Y3Sc3InN7 (R3m) by PET-OMat-S (machine-learned potential) → elastic constant C44 99.15 GPa, Hill-averaged Poisson ratio 0.230, longitudinal sound speed in the polycrystalline material 7.504 km/s, transverse sound velocity vt of the polycrystalline aggregate 4.444 km/s, Debye temperature (elastic) 621.9 K
SiSn (P3m1) by DFT (LDA) → elastic constant C44 29.90 GPa, Hill-averaged Poisson ratio 0.257, Vickers hardness HV from an empirical formula 5.623 GPa, longitudinal sound speed in the polycrystalline material 4.986 km/s, transverse sound velocity vt of the polycrystalline aggregate 2.852 km/s, Debye temperature (elastic) 316.0 K
rhombohedral NbTi4N5 (#166) by PET-OMAD-S (machine-learned potential) → elastic constant C44 196.6 GPa, Hill-averaged Poisson ratio 0.265, longitudinal sound speed in the polycrystalline material 8.881 km/s, transverse sound velocity vt of the polycrystalline aggregate 5.021 km/s, Debye temperature (elastic) 784.2 K
AgNiAl2 (P-6m2) by EAM (force field) (remark: doubtful: it relaxed to a cell whose proportions differ from the given one's by over 8%) → elastic constant C44 25.18 GPa, Hill-averaged Poisson ratio 0.358, longitudinal sound speed in the polycrystalline material 4.963 km/s, transverse sound velocity vt of the polycrystalline aggregate 2.334 km/s, Debye temperature (elastic) 314.2 K
trigonal Cd2AsI (#156) by PET-OMat-S+D3(BJ) (machine-learned potential) → elastic constant C44 3.76 GPa, Hill-averaged Poisson ratio 0.357, longitudinal sound speed in the polycrystalline material 2.711 km/s, transverse sound velocity vt of the polycrystalline aggregate 1.280 km/s, Debye temperature (elastic) 133.3 K
rhombohedral AlSc2Y2N5 (#166) by MACE-MPA-0+D3(BJ) (machine-learned potential) → elastic constant C44 130.3 GPa, Hill-averaged Poisson ratio 0.220, longitudinal sound speed in the polycrystalline material 8.426 km/s, transverse sound velocity vt of the polycrystalline aggregate 5.047 km/s, Debye temperature (elastic) 728.8 K
trigonal ZrSi2C3 (#156) by PET-MAD-S 1.6 (machine-learned potential) → elastic constant C44 18.26 GPa, Hill-averaged Poisson ratio 0.337
trigonal Ge3C (#156) by MACE-MPA-0 (machine-learned potential) → elastic constant C44 37.64 GPa
Cr3Mn3Ir2 (P-6m2) by SevenNet-l3i5 (machine-learned potential) → elastic constant C44 51.05 GPa
rhombohedral PtRh5B6 (#155) by MACE-MPA-0 (machine-learned potential) → elastic constant C44 139.0 GPa, Hill-averaged Poisson ratio 0.348, longitudinal sound speed in the polycrystalline material 6.304 km/s, transverse sound velocity vt of the polycrystalline aggregate 3.044 km/s, Debye temperature (elastic) 468.0 K
tetragonal ordered Sn0.25Si0.75 (#115) by MACE-MPA-0 (machine-learned potential) → elastic constant C44 37.12 GPa
trigonal B2NP (#156) by PET-OMat-S (machine-learned potential) → elastic constant C44 162.8 GPa
fluorite-type gold dialuminide by DFT-PBEsol → elastic constant C44 53.22 GPa, Hill-averaged Poisson ratio 0.338, longitudinal sound speed in the polycrystalline material 4.716 km/s, transverse sound velocity vt of the polycrystalline aggregate 2.333 km/s, Debye temperature (elastic) 297.5 K; vs experiment: Debye temperature = 192 K (from 197Au recoil-free fraction, Mössbauer recoil-free fraction)
tetragonal AlFeLa2O6 (#123) by SevenNet-l3i5 (machine-learned potential) → elastic constant C44 99.72 GPa
rutile tin(IV) oxide (#136), Imma symmetry before relaxation by DFT-PBE → elastic constant C44 84.70 GPa, energy relative to the rutile phase -0.07 meV atom⁻¹; vs experiment: C44 = 103.1 GPa (single crystal, 300 K)
TaNb (Pm-3m) by DFT-PBEsol → elastic constant C44 50.29 GPa, Hill-averaged Poisson ratio 0.373, longitudinal sound speed in the polycrystalline material 4.578 km/s, transverse sound velocity vt of the polycrystalline aggregate 2.062 km/s, Debye temperature (elastic) 266.3 K; vs experiment: Nb0.5Ta0.5 (alloy, Im-3m): Debye temperature = 261 K
YSi2NbO8 (I-4m2) by MACE-MPA-0+D3(BJ) (machine-learned potential) → elastic constant C44 73.80 GPa, Hill-averaged Poisson ratio 0.322, longitudinal sound speed in the polycrystalline material 8.205 km/s, transverse sound velocity vt of the polycrystalline aggregate 4.203 km/s, Debye temperature (elastic) 623.8 K
trigonal Zr2GeO6 (#164) by rigid-ion Morse (force field) → elastic constant C44 238.9 GPa, Hill-averaged Poisson ratio 0.323, longitudinal sound speed in the polycrystalline material 8.442 km/s, transverse sound velocity vt of the polycrystalline aggregate 4.314 km/s, Debye temperature (elastic) 659.6 K
trigonal Al3PAs2 (#156), using the Ga3PAs2 cell parameters by GFN1-xTB (tight binding) → elastic constant C44 23.80 GPa, Hill-averaged Poisson ratio 0.243, longitudinal sound speed in the polycrystalline material 4.987 km/s, transverse sound velocity vt of the polycrystalline aggregate 2.906 km/s, Debye temperature (elastic) 335.1 K
cubic vanadium(IV) carbide (VC) (#225), using the TaC cell parameters by DFT-PBE → elastic constant C44 138.7 GPa, maximum local spin moment 0.000 μ_B, Hill-averaged Poisson ratio 0.132, longitudinal sound speed in the polycrystalline material 7.060 km/s, transverse sound velocity vt of the polycrystalline aggregate 4.598 km/s, Debye temperature (elastic) 670.7 K; vs experiment: unstrained VC (cubic, Fm-3m): Poisson's ratio = 0.22
Bi6TeSe5 (P3m1) by PET-OMAD-S+D3(BJ) (machine-learned potential) → elastic constant C44 37.83 GPa, Hill-averaged Poisson ratio 0.321
trigonal GeSSe (#156) by PBE+D3(BJ) → elastic constant C44 11.35 GPa
HfWC2 (P4/mmm), on the lattice of HfTiC2 by PET-OMAD-S (machine-learned potential) → elastic constant C44 111.9 GPa, Hill-averaged Poisson ratio 0.279, longitudinal sound speed in the polycrystalline material 5.795 km/s, transverse sound velocity vt of the polycrystalline aggregate 3.207 km/s, Debye temperature (elastic) 475.7 K
rhombohedral InB4AsSb4 (#160) by MACE-MPA-0 (machine-learned potential) → elastic constant C44 4.22 GPa
La2PtZnGe2 (P-6m2) by PET-OMAD-S (machine-learned potential) → elastic constant C44 38.56 GPa
hexagonal-diamond Ge (P63/mmc) by PET-MAD-S 1.6 (machine-learned potential) → elastic constant C44 30.95 GPa, Hill-averaged Poisson ratio 0.237, Vickers hardness HV from an empirical formula 5.741 GPa, longitudinal sound speed in the polycrystalline material 4.590 km/s, transverse sound velocity vt of the polycrystalline aggregate 2.695 km/s, Debye temperature (elastic) 312.6 K; vs experiment: Ge (Fd-3m): Poisson's ratio = 0.207 (isotropic average of measured elastic constants), microindentation hardness = 7.8 GPa, longitudinal speed of sound = 5.18 km/s (293 K); Ge (cubic, Fd-3m): transverse speed of sound = 3.207 km/s (0 K); Ge (phase not stated): Debye temperature = 378 K (elastic-limit (low-temperature) value, semiconducting phase)
titanium(III) nitride (TiN) by DFT-PBEsol → elastic constant C44 172.6 GPa, Hill-averaged Poisson ratio 0.226, longitudinal sound speed in the polycrystalline material 10.23 km/s, transverse sound velocity vt of the polycrystalline aggregate 6.089 km/s, Debye temperature (elastic) 953.5 K; vs experiment: C44 = 163 GPa (cubic), Poisson's ratio = 0.25, longitudinal speed of sound = 9.4 km/s (Brillouin scattering), transverse speed of sound = 5.72 km/s (Brillouin scattering), Debye temperature = 636 K (rock-salt (B1))
Fe (Fm-3m) by DFT (r2SCAN) (remark: doubtful) → elastic constant C44 272.2 GPa, Hill-averaged Poisson ratio 0.252, longitudinal sound speed in the polycrystalline material 7.779 km/s, transverse sound velocity vt of the polycrystalline aggregate 4.479 km/s, Debye temperature (elastic) 688.9 K; vs experiment: Fe (Im-3m): longitudinal speed of sound = 5950 m/s (298 K, electrolytic iron); Fe (cubic): transverse speed of sound = 3.23 km/s (0 K); Fe (α (bcc), Im-3m): Debye temperature = 470 K (ferromagnetic); Fe (α, Im-3m): Poisson's ratio = 0.29 (298 K)
rhombohedral ordered PbGe0.75Sn0.25 (#160) by PET-MAD-S 1.6 (machine-learned potential) → elastic constant C44 14.16 GPa, Hill-averaged Poisson ratio 0.329, longitudinal sound speed in the polycrystalline material 2.995 km/s, transverse sound velocity vt of the polycrystalline aggregate 1.513 km/s, Debye temperature (elastic) 156.3 K
TiO2 (P3221) by MACE-MPA-0 (machine-learned potential) → elastic constant C44 15.68 GPa, Hill-averaged Poisson ratio 0.300, longitudinal sound speed in the polycrystalline material 4.975 km/s, transverse sound velocity vt of the polycrystalline aggregate 2.660 km/s, Debye temperature (elastic) 327.4 K; vs experiment: TiO2 (P42/mnm): transverse speed of sound = 5.14 km/s (Voigt-Reuss-Hill average of measured elastic constants); TiO2 (rutile, P42/mnm): longitudinal speed of sound = 9.21 km/s (isotropic polycrystalline average), Debye temperature = 760 K; TiO2 (tetragonal): Poisson's ratio = 0.268 (293 K, polycrystal average from single-crystal data)
rhombohedral ordered HgSe0.5Te0.5 (#160) by PET-OMat-S+D3(BJ) (machine-learned potential) → elastic constant C44 11.37 GPa, Hill-averaged Poisson ratio 0.362, longitudinal sound speed in the polycrystalline material 2.801 km/s, transverse sound velocity vt of the polycrystalline aggregate 1.304 km/s, Debye temperature (elastic) 137.2 K
trigonal YAlO3 (#156) by MACE-MPA-0 (machine-learned potential) (remark: doubtful: it relaxed to a cell whose proportions differ from the given one's by over 8%) → elastic constant C44 25.98 GPa, Hill-averaged Poisson ratio 0.277, longitudinal sound speed in the polycrystalline material 5.820 km/s, transverse sound velocity vt of the polycrystalline aggregate 3.232 km/s, Debye temperature (elastic) 454.8 K; vs experiment: YAlO3 (perovskite structure, Pnma): longitudinal speed of sound = 8.12 km/s (polycrystal), transverse speed of sound = 4.57 km/s (polycrystal)